AuCo4Nb (F-43m, No. 216), neutral hydrogen at an interstitial site, 24-atom cell, chemical potentials of the pure elements
functional: DFT-r2SCAN
formation energy E_f: 0.52 eV

Ni2FeNb (I4/mmm, No. 139), tantalum replacing niobium, sublattice concentration 1/9
functional: PET-OMat-S (machine-learned potential)
substitution energy E_sub: -0.27 eV

orthorhombic SiP2 (Pnma), sheet, 1 layer
functional: rVV10
conduction-band effective mass: 0.26 mₑ

AlCuAg2Sc4 (R-3m, No. 166)
functional: DFT (LDA)
average DOS within approximately ±0.2 eV of the Fermi level: 0.912 states/eV per atom

ordered In0.5Al0.5Cl3 (C2, No. 5), two-dimensional (2D) nanosheet, 3-layer-thick film
functional: r2SCAN+D3(BJ)
energy of cleavage: 0.19 J/m²

Sn4NiLa2 (010) surface (Amm2, No. 38), 11.3 Å thin film
functional: DFT-HSE06
computed E_gap: 0.00 eV

TiMo3S7Se (Pm), neutral S vacancy (site 4 of 7), 24-atom cell, from the pure elements
functional: PET-OMat-S (machine-learned potential)
remark: doubtful: it includes the strain energy of another functional's geometry
formation energy E_f: 1.76 eV

ZrTaSi (P4/nmm), neutral Ta vacancy, 24-atom cell
functional: DFT-HSE06
average DOS within approximately ±0.4 eV of the Fermi level: 0.404 states/eV per atom

Pd2Pt8Rh (100) surface (C2/m, No. 12), 13.6 Å thin film
functional: HSE12s
electron work function: 5.08 eV

ZrMn2B2 (I4/mmm), (100) surface, 10.1 Å film
functional: DFT-HSE06
electron work function: 4.06 eV

La8SbP3Te4 (R-3m, No. 166), neutral lanthanum vacancy defect (next to 2 P, 1 Sb and 3 Te), 32-atom cell, chemical potentials of the pure elements
functional: MACE-MPA-0 (machine-learned potential)
formation energy E_f: 2.92 eV

AgY5 (110) surface (P4/mmm, No. 123), 5.0 Å thin film
functional: MS-PBEl
remark: doubtful: it includes the strain energy of another functional's geometry
γ_surf: 0.88 J/m²

Rh2Cr (0001) surface (P6_3/mmc, No. 194), 12.7 Å thin film
functional: PBEsol+DMFT
largest paramagnetic-state d-shell local moment at long times: 0.299 Bohr magnetons
highest instantaneous on-site magnetic moment of the d electrons: 2.066 Bohr magnetons
effective mass enhancement: 1.271

MgZr2Ti (P4/mmm), (110) surface, 4.3 Å film
functional: DFT-HSE06
remark: doubtful
average DOS within approximately ±0.2 eV of the Fermi level: 0.835 states/eV per atom

TaNO (C2/m, No. 12)
functional: PBE0@PBE
computed E_gap: 4.16 eV
expt.: optical gap = 2.15 eV (roughly, at an unstated temperature)

TiVO4 (Pmma), (100) surface, 5.7 Å film
functional: DFT-r2SCAN
average nearest-neighbor distance: 1.808 Å
separation of the film's two opposite outermost atomic planes: 4.613 Å
minimum atomic pair distance r_min: 1.730 Å

ordered HfPtS1.5Se2.5 (P3m1, No. 156), neutral platinum vacancy defect (next to 6 Se), 48-atom cell, chemical potentials of the pure elements
functional: rVV10
formation energy E_f: 3.05 eV

Sn3RuY (I4mm, No. 107), tantalum replacing yttrium, sublattice concentration 1/5
functional: TM
average DOS within approximately ±0.4 eV of the Fermi level: 0.486 states/eV per atom

PtNi6AgAl8 (Cmmm), neutral Ni-on-Al antisite (8-fold site), 32-atom cell
functional: GAM
average DOS within approximately ±0.4 eV of the Fermi level: 0.455 states/eV per atom

alpha-cristobalite BeF2 (001) surface (P4_12_12, No. 92), 6.6 Å thin film
functional: DFT (LDA)
E_vac − E_VBM: 9.66 eV

NaCl-type BaPo
functional: DFT-r2SCAN
hole eff. mass (directional harmonic avg.): 0.347 mₑ

Ga2Pd8Ge (Immm, No. 71), neutral palladium vacancy defect (next to 2 Ga, 2 Ge and 7 Pd), calculated in a cell of 33 atoms
functional: DFT-HSE06
average DOS within approximately ±0.4 eV of the Fermi level: 0.278 states/eV per atom

PdCo4 (10-11) surface (R-3m, No. 166), 6.6 Å thin film
functional: optB88-vdW
average DOS within approximately ±0.2 eV of the Fermi level: 1.150 states/eV per atom
spin polarisation in the vicinity of the Fermi level: -72.61 %
largest atomic spin magnetic moment: 1.952 Bohr magnetons

Ge4Se7O (P1, No. 1)
functional: MACE-MPA-0 (machine-learned potential)
E_form: -0.37 eV per atom

RbCuFCl2 (I4/mcm), (100) surface, 3.6 Å film
functional: DFT-r2SCAN
remark: doubtful: the k-mesh, or the interpolation on it, may be too coarse
average DOS within approximately ±0.2 eV of the Fermi level: 0.256 states/eV per atom

Hf4MgN5 (I4/m, No. 87), neutral hydrogen at an interstitial site, 30-atom cell, chemical potentials of the pure elements
functional: PET-OMAD-S (machine-learned potential)
formation energy E_f: 1.43 eV

SC16 GaAs (Pa-3), Pb substituting for Ga, 1 in 16
functional: PET-OMat-S (machine-learned potential)
substitution energy E_sub: 0.93 eV

AgCu3In (P-1), (001) surface, 12.1 Å film
functional: DFT (LDA)
electron work function: 4.52 eV

Bi2Sb4Te9 (P3m1, No. 156), lead replacing antimony (site 2 of 4), sublattice concentration 1/12
functional: HSE06+D3(BJ)
computed widest DOS gap near the Fermi level EF: 0.257 eV
computed occupied-unoccupied gap: 0.000 eV

BiNiO4 (I4_1md, No. 109)
functional: HISS
magnetization M: 0.17 μ_B/atom

TaSi2 (P3_212, No. 153), gold replacing silicon, sublattice concentration 1/18
functional: PET-MAD-S 1.6 (machine-learned potential)
substitution energy E_sub: 1.65 eV

AcCsTe2 (R-3m, No. 166)
functional: r2SCAN+D4+SOC
conduction-band effective mass: 0.49 mₑ